DFT results

Hg₃Zn₃SeS₃Te₂ (space group Cm)
functional: DFT-r2SCAN
E_f: -0.44 eV/atom

HgGe₂S₂ (space group R3̄m), (112̄0) facet, 5.4 Å thin film
functional: SCAN+rVV10
E_vac − E_VBM: 5.59 eV

ZnSiO₃ (space group Pnc2), (010) facet, 10.8 Å thin film
functional: HISS
calculated band-gap energy: 5.74 eV

Ba₄ScNb₃O₁₂ (space group Im3̄m)
functional: rMS-RPBEl
density of states within about 0.4 eV of the Fermi energy: 0.250 states/eV per atom

ZnVO₃ (space group P1̄), (001) facet, 19.9 Å thin film
functional: DFT-HSE06
CBM depth below vacuum: 3.68 eV

Sr₂PdCuAs₄, (110) film, slab thickness of about 8 Å, surface indexed in the ordered cell
functional: DFT-HSE06
WF: 3.83 eV

LaMnF₅ (space group C2/c), neutral point defect V_F (next to 1 La and 1 Mn), 28-atom simulation cell
functional: DFT (LDA)
remark: not the ground state
maximum site-projected spin moment: 4.865 μ_B

Heusler FeCo₂Ga, point defect Mn_Fe, 1-in-8 replacement
functional: PBEsol+DMFT
maximum long-time d-shell magnetic moment in the paramagnetic phase: 3.445 μ_B
largest instantaneous d-shell moment m_inst: 3.627 μ_B

Y₃Co₂Ni (space group P4/mmm), (110) facet, 7.0 Å thin film
functional: DFT-r2SCAN
magnetization M: 0.21 μB per atom

Hf₃GeO₈ (space group P2/m), neutral point defect V_Hf (site 1 of 2), 24-atom simulation cell
functional: MS-PBEl
calculated electronic gap between occupied and empty levels: 0.767 eV

Sc4Cr2MnReC2Si4 (space group P1)
functional: DFT-PBEsol
density of states within about 0.4 eV of the Fermi energy: 0.569 states/eV per atom
spin polarization ratio near the Fermi energy: 3.70 %
maximum site-projected spin moment: 0.606 μ_B
ΔE_mix vs. Cm Sc₂CrMnCSi₂ and Cm Sc₂CrReCSi₂: 0.978 meV/atom

Zr3S2Te4 (space group P3m1)
functional: r2SCAN+D3(BJ)-ATM
E_f: -1.32 eV/atom

ScInZnSe₃ (space group Cmcm), (110) facet, 11.2 Å thin film
functional: DFT-HSE06
calculated min. direct gap: 2.483 eV

La₃InO₃ (space group C2/m), neutral point defect V_La (site 1 of 3), 28-atom supercell, elemental reference states
functional: r2SCAN+D3(BJ)-ATM
energy of formation: 3.31 eV

Mg2Ni4C (space group I41/amd), (001) surface, 16.8 Å film
functional: BLYP
remark: doubtful: it includes the strain energy of another functional's geometry
surface formation energy: 1.10 J m⁻²

In2AlAsSb2 (space group P1)
functional: TASK
remark: doubtful
refractive index at a wavelength of 589 nm: 3.710

MgSc4PdCu2 (space group R-3m), Ni substituting for Pd, 1 in 4
functional: DFT-HSE06
density of states within about 0.4 eV of the Fermi energy: 0.600 states/eV per atom

ordered YCu₂Ga₀.₅Al₁.₅ (space group P4̄m2)
functional: BEEF-vdW
density of states within about 0.4 eV of the Fermi energy: 0.499 states/eV per atom

BaFeNiP₂ (space group C2)
functional: DFT-r2SCAN
lattice parameter a: 5.489 angstrom
unit-cell parameter b: 12.36 angstrom
c: 3.882 angstrom

ScAu₈Ag₂, (100) film, thickness ≈ 14 Å, indices referred to the ordered cell, Zn substituted for the outermost Ag
functional: vdW-DF3-opt2
density of states within about 0.2 eV of the Fermi energy: 0.301 states/eV per atom

Nb2TiC3 (space group C2/m), (010) surface, 14.0 Å film
functional: DFT-PBEsol
surface formation energy: 3.56 J m⁻²

Sc₆CuTe₂ (space group P6̄2m), point defect S_Te, 1-in-6 replacement
functional: DFT-r2SCAN
density of states within about 0.4 eV of the Fermi energy: 1.006 states/eV per atom

Al₂CS (space group I4̄2d), (110) facet, 5.3 Å thin film
functional: rMS-RPBEl
remark: doubtful: it includes the strain energy of another functional's geometry
surface formation energy: 1.47 J m⁻²

Pt₇Ag₆ (space group R3̄m), (101̄1) facet, 9.0 Å thin film
functional: HISS
remark: doubtful: it includes the strain energy of another functional's geometry
surface formation energy: 1.26 J m⁻²

Ti₄AuIn₃ (space group P4/mmm), (110) facet, 10.4 Å thin film
functional: DFT (LDA)
density of states within about 0.2 eV of the Fermi energy: 1.239 states/eV per atom

Sc2Hf2Co3 (space group R-3m)
functional: DFT-HSE06
density of states within about 0.2 eV of the Fermi energy: 0.261 states/eV per atom

Nb₅Au₂ (space group I4/mmm), neutral point defect Au_Nb (next to 14 Nb), 35-atom simulation cell
functional: DFT-r2SCAN
density of states within about 0.4 eV of the Fermi energy: 0.803 states/eV per atom

Sc5P4Se (space group I4/m)
functional: DFT-PBEsol
E_f: -1.62 eV/atom

Hf₂TiGeO₈ (space group Pmmm), neutral point defect V_O (next to 1 Hf and 2 Ti), 36-atom simulation cell
functional: DFT-r2SCAN
mean outward NN displacement Δr around the defect: 0.343 angstrom
max. displacement of host atoms: 0.440 angstrom

Sr2CuInO3S (space group P4/nmm)
functional: DD-r2SCANH
calculated largest spacing between adjacent energy levels near the Fermi level: 2.410 eV
calculated electronic gap between occupied and empty levels: 2.410 eV
experimental value: band gap 2.29 eV (powder, diffuse reflectance)

Fe2Co2Ni (space group R3m), (11-20) surface, 3.7 Å film
functional: HSE12s
WF: 3.68 eV

TiZr₂TaSe₈ (space group C2/m), neutral point defect V_Se (site 3 of 4), 24-atom supercell, elemental reference states
functional: HSE06+D3(BJ)
remark: doubtful: it includes the strain energy of another functional's geometry
energy of formation: 2.82 eV